Calculated properties

| Crystal | Symmetry | Case | Method | Result | measured |
|---|---|---|---|---|---|
| body-centered cubic K | - | - | AM05 | volume per atom 74.1 Å^3/atom | volume 75.62 Å³/atom (diffraction) |
| chalcopyrite AlAgS₂ | - | on the r2SCAN structure | G₀W₀@r2SCAN, plus r2SCAN's shift by spin-orbit coupling | theoretical minimum direct band gap 3.43 eV | band gap 3.13 eV (single crystal, room-temperature gap) |
| cubic RuSe₂ | - | - | HSEsol | theoretical E_g 1.34 eV | optical gap 1.0 eV (pyrite, polycrystal) |
| tetragonal WCaO₄ | - | on the r2SCAN structure | r2SCAN with independent particles and G0W0's gap, at long wavelengths | refractive index 1.92; birefringence δ 0.0395 | refractive index 1.918 (scheelite, at 589 nm), size of the birefringence 0.017 (scheelite, at 589 nm) |
| auricupride (AuCu₃) | - | - | LDA | volume per atom 12.4 Å^3/atom | volume 13.08 Å³/atom (diffraction) |
| hcp Y | #194 | - | LDA | bulk elastic modulus 44 GPa | bulk modulus 41.2 GPa (298 K) |
| Tl₂S | #146 | on the r2SCAN+rVV10 structure | r2SCAN0 | theoretical E_g 2.13 eV | band gap 1.12 eV (anti-CdI2-type superstructure, optical absorption) |
| MnGeP₂ | #122 | - | PBE+U | lattice parameter a 5.713 Å; lattice constant c 10.760 Å | - |